Calculated properties

Crystal & Symmetry & System & Functional & Calculated E_g [eV] & measured \\
\hline
ZrTi2SnS8 & P2 & - & r2SCAN+D3(BJ) & 0.4 & - \\
GeSb2Te4 & - & nanosheet & PBEsol & 0.3 & - \\
Na2InBiCl6 & R3 & on the lattice of Na2InBiBr6 & MGGAC & 3.5 & - \\
RbLiH2Br2Cl2 & C2 & +1.2% uniaxial strain along [010] & TASK & 7.4 & - \\
C4F6 & R-3m & - & SCAN0 & 8.7 & - \\
Sr2SiGeH12 & R-3m & - & GLLB-SC & 3.1 & - \\
FeZn13 & C2/m & +1.2% biaxial strain in the (001) plane & r2SCAN+rVV10 & 0.0 & - \\
Cs2UO4 & Cmmm & +3% uniaxial strain along [100], other dimensions held & r²SCAN & 2.2 & - \\
bismuthinite (Bi2S3) & Pnma & -3% uniaxial strain along [001], other dimensions held & HSE06+D3(BJ) & 1.9 & unstrained Bi2S3 (Pnma): band gap = 1.3 eV (298 K) \\
RbDyO2 & R-3m & - & HSE06 & 0.0 & - \\
C7H7NO3S & P-1 & - & r2SCAN+D3(BJ) & 1.9 & - \\
GeSc4Se7 & P-3m1 & - & rev-vdW-DF2 & 0.9 & - \\
In4Al3N7 & R3m & - & HSE06 & 2.5 & - \\
LaAg2BiS4 & P2/m & - & HSE06 & 1.3 & - \\
perfluoronaphthalene (C10F8) & - & at 1 GPa & r2SCAN+D3(BJ) & 3.2 & - \\
SrBiO3 & P21/c & +3% biaxial strain in the (010) plane, other dimensions held & mBJ & 0.8 & - \\
Ta4CrW3N4 & I4mm & +1.5% biaxial strain in the (001) plane & LDA & 0.0 & - \\
W5Mo & P4/mmm & - & LDA & 0.0 & - \\
MoCrW & P-4m2 & on the lattice of TaCrW & PBEsol & 0.0 & - \\
chalcopyrite CdSiAs2 & - & +2% uniaxial strain along [001], other dimensions held & TASK & 1.6 & unstrained CdSiAs2 (I-42d): band gap = 1.6 eV \\
Ti12AlSi5C6 & P-62m & - & OFR2 & 0.0 & - \\
Y4Al5Zn & Amm2 & +0.5% uniaxial strain along [100] & HSE06 & 0.0 & - \\
InSiGe2C3N & Pm & - & r2SCAN+D3(BJ)-ATM & 2.3 & - \\
BeCd6Se7 & R3 & - & DD-r2SCANH & 2.0 & - \\